Ba2 Ge2 Se5 [Pnma, No. 62]
functional: r²SCAN+rVV10
nearest-neighbour Ge–Se distance: 2.33 Å
nearest-neighbour Ba–Se distance: 3.35 Å

Ac3O4Br [Cmcm]
functional: r2SCAN
m_h* along b: 1.9 mₑ
hole eff. mass (c direction): 2.7 mₑ
hole effective mass along a: 13 mₑ

Heusler Ru₂TiGa [Fm3̄m, No. 225]
functional: r2SCAN
plasma frequency ω_p: 4.65 eV
root mean square (RMS) electron velocity on the Fermi surface: 3.80 ×10⁵ m/s
product of resistivity and mean free path: 9.06 ×10⁻¹⁶ Ω m²

Ca1 Co2 Zn9 [I4₁/amd, No. 141]
functional: r2SCAN
maximum spin moment within an atomic sphere: 1.47 μ_B
average spin splitting within 1 eV below the valence band maximum: 0.062 eV
splitting between spin-up and spin-down bands averaged over the bottom 1 eV of empty states: 0.081 eV
maximum spin polarisation of the current: 13 %
min E(other magnetic orders) − min E(altermagnetic orders): 5.2 meV per magnetic atom

Rb4Ru2OCl10 [I4/mmm]
functional: r²SCAN+rVV10
net magnetic moment μ: 0.00 μ_B/atom

FeF₂·2H₂O [C2/m, No. 12]
functional: r²SCAN+U+rVV10
hole eff. mass (c direction): 6.8 mₑ

magnesium telluride (MgTe) [R3̄m, No. 166]
functional: HSE06
computed energy gap: 3.27 eV
observed: MgTe (F-43m): band gap = 3.5 eV (quoted in the Experimental column of Table 1)

Ba2MnGaTe5 [Cmc21]
functional: r²SCAN+rVV10
slope of ln(magnetic moment) vs. ln(volume): 0.38
bulk modulus (K): 28.3 GPa